BIBO (B$_3$BiO$_6$); HSE06 hybrid DFT (remark: without LO-TO splitting); top optical phonon 1500 cm-1; vs measured: highest zone-centre phonon = 1484 cm⁻¹ (single crystal, 300 K, polarized infrared reflectivity)
I$_2$O$_2$Pb$_2$Zn (space group C2/m); r2SCAN+rVV10; static permittivity 22.6
chalcopyrite CuInS$_2$ (space group I$\bar{4}$2d); HSE06 hybrid DFT; theoretical band gap 1.29 eV; vs measured: band gap = 1.5 eV (optical absorption and thermoreflectance)
platinum gallium silicide Pt$_2$Ga$_7$Si (space group P$\bar{4}$m2); r2SCAN meta-GGA; energy of formation -0.27 eV/atom
Zr7Mo (space group Im-3m); GGA-PBE; net moment 0.00 μB/atom
cubic perovskite CaCsH$_3$; HSE06 hybrid DFT; theoretical band gap 4.30 eV
B$_3$Ge$_2$Li$_2$O$_{12}$V (space group I$\bar{4}$); r2SCAN meta-GGA; net moment 0.00 μB/atom
Y₄IrI₅ (space group C2/m); r2SCAN+rVV10; volume 33.9 Å³/atom